Computed values

Within MACE-MPA-0 (machine-learned potential), Cs₄Cd₂Se₃S (Cm, no. 8) is found to have a Voigt–Reuss–Hill shear modulus of 5.94 GPa, an isotropic Young's modulus in the Voigt–Reuss–Hill (VRH) scheme of 15.85 GPa, a highest zone-center phonon frequency of the computed cell of 224.7 cm^-1, an enthalpy of mixing ΔH_mix from the Ibam end members Cs₂CdS₂ and Cs₂CdSe₂ of -1.252 meV/atom, a VRH Poisson's ratio of 0.333 and a polycrystalline longitudinal elastic wave velocity v_l of 2.335 km s⁻¹.

Within LAK, MgNbZnNi (F4̄3m, no. 216) is found to have a mean atomic volume of 15.5 Å3/atom.

Within PET-OMat-S (machine-learned potential), ZrV₅ (Cmmm, no. 65) is found to have a minimum optical phonon frequency ω_min at the Γ point (imaginary modes negative) of 96.01 cm^-1.

TiNbMoZn (P4mm) was studied in PBEsol, where its density of states N(E) averaged over approximately E_F ± 0.2 eV equals 0.835 states/eV per atom, its ⟨v_F⟩ equals 2.796 10⁵ m/s, its Voigt–Reuss–Hill shear modulus equals 55.03 GPa, its isotropic Young's modulus in the Voigt–Reuss–Hill (VRH) scheme equals 148.7 GPa, its C11 equals 260.7 GPa and its C12 equals 143.0 GPa.

Within r2SCAN, BaSc2O2 (I4/mmm) is found to have a minimum optical phonon frequency ω_min at the Γ point (imaginary modes negative) of 45.09 cm^-1.

GaBNP (P3m1, no. 156) was studied in optB88-vdW, where its electron effective mass equals 0.24 m0.

Al₅N₂P₃ (R3m, no. 160) was studied in r2SCAN (remark: without LO-TO splitting), where its top zone-centre optical mode equals 732 cm^-1.

magnesium monosulfide (P4₂/mnm, no. 136) (under 4 GPa) was studied in PBEsol, where its highest zone-center phonon frequency of the computed cell equals 417.3 cm^-1.

Within PBEsol, MgVO2 (C2/m) is found to have a mean atomic volume of 9.3 Å3/atom.

Within r2SCAN, Li₄ZnCuAl₂ (Cmmm, no. 65) is found to have a formation enthalpy of -0.10 eV atom⁻¹.

Within SCAN+rVV10, osmium tetraoxide (I4̄2m, no. 121) (under 2 GPa) is found to have a mean atomic volume of 13.7 Å3/atom. Experimentally, OsO4 (C2) at ambient pressure has a volume of 16.43 Å³/atom (diffraction).

Within r2SCAN, Pt₇Ni₂ (P3̄1m, no. 162) (under 7.5 GPa) is found to have a unit-cell edge length a of 4.721 Å, a lattice parameter c of 6.596 Å, a density of 19.34 g/cc, an average nearest-neighbour interatomic distance of 2.639 Å, a d_min(Pt–first shell) of 2.637 Å and a largest Pt–ligand distance in the first coordination shell of 2.839 Å.

hexagonal digallium trisulfide (P6₁, no. 169) (+2% biaxial strain in (112̄0), no Poisson relaxation) was studied in PBEsol (remark: doubtful), where its average nearest-neighbour interatomic distance equals 2.257 Å and its d_min(Ga–first shell) equals 2.208 Å.

Within LDA, GePbSi₂C₃Sn (Cm, no. 8) is found to have a formation enthalpy of 0.63 eV atom⁻¹.

Within r2SCAN, ScZrN (P-6m2) is found to have a computed band-gap energy of 0.00 eV.

Na₂AgAuF₄ (Pm, no. 6) was studied in LDA (remark: doubtful: it includes the strain energy of another functional's geometry), where its enthalpy of mixing ΔH_mix from the P21/m end members NaAgF₂ and NaAuF₂ equals 15.02 meV/atom.